First-principles data

Within PBEsol, magnesium thioindate (MgIn2S4) (I-4) is found to have a c33 of 45.25 GPa, a c44 of 24.00 GPa, a highest phonon frequency at q = 0 for the cell used in the calculation of 348.6 cm-1, a νH of 0.278, a longitudinal wave velocity of the polycrystalline aggregate of 3.713 km s⁻¹ and a shear sound speed (polycrystalline) of 2.061 km s⁻¹.
Within r2SCAN, lead diselenide (PbSe2) (Pa-3) is found to have a lattice parameter a of 7.228 Å, a ρ of 6.424 g/cm3 and an average nearest-neighbor distance of 2.608 Å.
Within r2SCAN, YAgSSe (Cmm2) is found to have a lattice parameter a of 9.186 Å, a unit-cell parameter b of 9.683 Å, a c-axis lattice parameter of 4.173 Å, a ρ of 5.508 g/cm3, an average nearest-neighbor distance of 2.681 Å and a shortest Ag–neighbor distance in the first coordination shell of 2.636 Å.
BaSr5SSe3Te2 (Cm) (-0.8% uniaxial strain along [100]) was studied in r2SCAN+D4, where its volume equals 33.0 Å3/atom.
Within LDA, RaPbSeO6 (P312) (remark: doubtful: it includes the strain energy of another functional's geometry) is found to have a ΔEf of -1.60 eV per atom.
yttrium nickel mercury germanide (YNiHgGe2) (I-4m2) was studied in LDA, where its ΔEf equals -0.37 eV per atom.
Within r2SCAN+rVV10, gamma′-tetracobalt nitride (+3% biaxial strain in the (111) plane) is found to have a D(E) averaged from about 0.2 eV below to about 0.2 eV above EF of 0.872 states/eV per atom, a near-EF spin polarization of -77.66 %, a largest single-site spin moment (m_max) of 2.113 μ_B, a total energy per atom referenced to zero strain of 17.20 meV/atom and a direction-averaged in-plane stress σip (positive for tension) of 9.393 GPa. Measurements on Co4N (Pm-3m) find an ordered moment of 1.48 μB (film, for Co, 300 K, XMCD).
1T-hafnium(IV) sulfide (-1.5% uniaxial strain along [11-20]) was studied in r2SCAN+D3(BJ) (remark: without LO-TO splitting), where its highest-frequency Γ mode without LO–TO splitting equals 342 cm-1. In experiments on unstrained HfS2 (P-3m1), the highest zone-centre phonon is 336 cm⁻¹ (single crystal, Raman scattering).
Within r2SCAN, cubic tetranickel nitride (-2.4% biaxial strain in the (001) plane, other dimensions held) is found to have a calculated bandgap energy of 0.00 eV.
Within r2SCAN, SnPbSi2O8 (Cmmm) is found to have a CBM effective mass of 0.25 m0.
Within HSE06, Cs2SrMnI2Br4 (I4/mmm) (remark: without LO-TO splitting) is found to have a highest-frequency Γ mode without LO–TO splitting of 158 cm-1.
ordered Mg0.5Zn0.5C2N2S2 (I-4) was studied in r2SCAN (remark: doubtful: two programs disagree under PBEsol), where its volume equals 21.4 Å3/atom.